Bi$_{3}$Se$_{4}$ (space group R$\bar{3}$m), +1% uniaxial strain along [0001] by GFN1-xTB (tight binding) (remark: doubtful: it relaxed to a cell whose proportions differ from the given one's by over 8%) → volume 25.9 Å³ per atom; vs measured: unstrained Bi3Se4 (R-3m): volume 29.67 Å³/atom (diffraction)
Ta$_{5}$Ga$_{3}$ (space group I4/mcm), +1.6% biaxial strain in the (110) plane by PET-MAD-S 1.6 (machine-learned potential) → volume 16.9 Å³ per atom
Ta6AlGaP (space group P-6) by r²SCAN → volume 16.6 Å³ per atom
LaCuIn (space group P6$_{3}$/mmc) by PET-MAD-S 1.6 (machine-learned potential) (remark: doubtful: the cell's symmetry or starting geometry may have kept it from a lower structure) → volume 24.5 Å³ per atom
BAlN$_{2}$ (space group Pca2$_{1}$), -1.5% biaxial strain in the (001) plane by GGA-PBEsol → volume 7.7 Å³ per atom
La3TiO4Cl5 (space group Pnma) by r2SCAN+D3(BJ) → volume 19.2 Å³ per atom
ordered TiSe$_{1.75}$Te$_{0.25}$ (space group P3m1) by HSE06+D3(BJ) → volume 20.7 Å³ per atom
Mg3La4Ge (space group P4/mmm), +0.5% biaxial strain in the (110) plane by GGA-PBEsol → volume 28.9 Å³ per atom